With PBE, we obtain for Cu5Gd4Zn3 (Pm, no. 6) a computed bandgap energy of 0.0 eV.
Calculations on Ti2Ni3Be (P63/mmc) with r2SCAN yield a formation enthalpy of -0.4 eV per atom.
As measured, Cr3KO8 (C2/m) has a volume of 14.85 Å³/atom (diffraction). Calculations on Cr3KO8 (C2/m, no. 12) with r²SCAN+U yield a volume per atom of 15 Å3/atom.
Calculations on B2BeS4 (I-42m, no. 121) with r2SCAN yield a crystallographic density D_x of 2.70 g/cm3, an energy relative to the most stable decomposition products of 90 meV atom⁻¹ and an atomisation energy per atom of 4.61 eV per atom.
Calculations on Ti6AlGeH2 (Fm-3m) with PBEsol yield a crystallographic density D_x of 5.01 g/cm3 and a D(E_F) of 1.25 per eV per atom.
With constrained RPA (on PBEsol's bands without spin), we obtain for HMoO3 (Cmc21, no. 36) a partially screened Coulomb interaction U of the frontier d bands (cRPA) of 1.8 eV, a frontier d-band interaction-to-bandwidth ratio U/W (cRPA) of 0.80 and an energy cost of moving an electron between two ions divided by the hopping broadening of its orbitals of 0.78.
With r2SCAN, we obtain for lithium aluminium hydride (Pnc2, no. 30) a magnetic moment of 0.0 μB per atom.
With r²SCAN+rVV10, we obtain for Ba3In2P4 (C2/c) a static dielectric constant used in the polaron calculation of 18.2 and a mode-averaged longitudinal polar-optical phonon energy of 27 meV.
With r²SCAN+rVV10, we obtain for Ga3GdNiZn (Cmcm, no. 63) a volume per atom of 17 Å3/atom.
Calculations on AcTe2Tl (R-3m, no. 166) with optB88-vdW yield a magnetic moment of 0.0 μB per atom.
With HSE06, we obtain for LiCuS (C2/c) a volume per atom of 16 Å3/atom.
Calculations on K2Ho4O7 (R32) with r2SCAN (remark: 4f moments left out) yield a magnetic moment of 0.0 μB per atom.
Calculations on BaGaLiPt3 (Amm2, no. 38) with r2SCAN yield a magnetic moment of 0.0 μB per atom.
With r2SCAN, we obtain for InMo3Te3 (P63/m, no. 176) a formation enthalpy of -0.3 eV per atom.
Calculations on HMn3O5Sc (P-3m1, no. 164) with r²SCAN+rVV10 yield a maximum local magnetic moment of 3.84 Bohr magnetons, a saturation magnetic polarisation J_s of 0.00 T and an energetic preference for ferromagnetism over the lowest-lying alternative ordering of -268.8 meV per magnetic atom.
Calculations on Au4LaSi2 (Cmmm, no. 65) with r2SCAN yield a magnetic moment of 0.0 μB per atom.
With PBE, we obtain for Ge5NiTm3 (R32, no. 155) (remark: 4f moments left out) a magnetic moment of 0.0 μB per atom.
With r2SCAN, we obtain for CuMn2Rh5Sb2 (R3m, no. 160) a computed bandgap energy of 0.0 eV.
Calculations on C2CaO6Zn (P-4, no. 81) with HSE06 yield a formation enthalpy of -1.8 eV per atom.
With r2SCAN, we obtain for Ca3Ga2Ru2Si4 (Immm, no. 71) a crystallographic density D_x of 4.51 g/cm3, an energy relative to the most stable decomposition products of 16 meV atom⁻¹, an atomisation energy per atom of 4.56 eV per atom and a D(E_F) of 0.38 per eV per atom.
Calculations on Na2C2O4 (P21/c) with r²SCAN+rVV10 yield a crystallographic density D_x of 2.45 g/cm3 and an atomisation energy per atom of 5.31 eV per atom.
With r²SCAN+U, we obtain for Lu3NiCo2O9 (P212121) a computed bandgap energy of 1.4 eV.
Calculations on Na2CuAlP2 (P-4m2) with HSE06 yield a computed bandgap energy of 1.6 eV.
With r2SCAN, we obtain for BeLaNi8Si4 (I4/mcm, no. 140) a formation enthalpy of -0.6 eV per atom.